HSE06 hybrid DFT predicts that Ag2CdSiTe3Se (Cm, no. 8) has a calculated least direct gap of 1.14 eV.

HSE06 hybrid DFT gives LuMoO4 (P-1) a calculated least direct gap of 2.29 eV.

r2SCAN meta-GGA gives DyZnPO (R-3m, no. 166) (remark: 4f levels left out) a calculated least direct gap of 1.59 eV.

HSE06 hybrid DFT predicts that ZnBeSi2N4 (Pc) has a calculated least direct gap of 6.15 eV, a density of 4.17 g/cm³ and an energy above competing phases of 34 meV/atom.

HSE06 hybrid DFT gives TlPt2S3 (P-3m1, no. 164) a calculated least direct gap of 1.35 eV and a calculated band gap with spin-orbit coupling of 1.14 eV.

HSE06 hybrid DFT predicts that Sb2Se2S (R3m, no. 160) has a calculated least direct gap of 0.55 eV and a calculated band gap with spin-orbit coupling of 0.40 eV. Experiment gives Sb2Se2S (alloy, Pnma) a band gap of 1.25 eV (nanostructure, optical absorption).

HSE06+D3 gives WO2F2 (Pmc21) a calculated least direct gap of 4.95 eV, a calculated band gap with spin-orbit coupling of 3.92 eV, a density of 4.46 g/cm³ and an energy above competing phases of 54 meV/atom.

HSE06 hybrid DFT predicts that Ba3HfTa4O15 (Pc, no. 7) has a calculated least direct gap of 4.21 eV and a calculated band gap with spin-orbit coupling of 3.84 eV.

HSE06 hybrid DFT gives chalcopyrite MgSnP2 a calculated least direct gap of 2.13 eV, a calculated band gap with spin-orbit coupling of 2.11 eV, a density of 3.41 g/cm³ and an energy above competing phases of -3 meV/atom.

HSE06 hybrid DFT gives wurtzite-derived Zn3MoN4 a calculated least direct gap of 3.68 eV, a calculated band gap with spin-orbit coupling of 3.39 eV, a density of 5.93 g/cm³ and an energy above competing phases of -69 meV/atom.

HSE06 hybrid DFT gives ZnBeO2 (Pna21, no. 33) a calculated least direct gap of 4.80 eV.

HSE06 hybrid DFT gives stannite CuZn2InS4 (I-42m) a calculated least direct gap of 2.06 eV, a calculated band gap with spin-orbit coupling of 2.05 eV, a density of 4.38 g/cm³ and an energy above competing phases of 3 meV/atom.

HSE06 hybrid DFT gives CaGeO3 garnet a calculated least direct gap of 4.65 eV and a calculated band gap with spin-orbit coupling of 4.58 eV.

HSE06 hybrid DFT predicts that Tl2Mn2O7 (Fd-3m, no. 227) has a calculated least direct gap of 1.79 eV.

r2SCANh predicts that zincblende Ge0.5Si0.5 has a calculated least direct gap of 2.70 eV, a density of 3.95 g/cm³ and an energy above competing phases of 11 meV/atom.

r2SCAN meta-GGA predicts that BaMgO2 (R-3m, no. 166) has a calculated least direct gap of 2.99 eV.